Simulation summary

r2SCAN run on manganese palladium arsenide (MnPdAs) [No. 189] finished: atomic volume = 16.1 A^3/atom
r2SCAN+rVV10 run on GaO(OH) [No. 160] finished: atomic volume = 8.7 A^3/atom; vs observed: GaO(OH) (Pnma): volume 8.19 Å³/atom (diffraction)